First-principles data

Crystal; Symmetry; Case; Functional; Average volume per atom [Å3/atom]; experiment
Ag2Al2S3Te; C2; +1.6% [001] uniaxial strain; HSE06; 23.5; -
L12 TiPd3; Pm-3m; +1.2% biaxial strain in the (111) plane; r²SCAN; 15.0; unstrained TiPd3 (Pm-3m): volume = 13.94 Å³/atom (diffraction)
Cu4PtRh3; P2/m; 4 GPa; r²SCAN; 12.8; -
As2Au2K3Na; Pm; 2 GPa; PET-OMAD-S (machine-learned potential); 25.2; -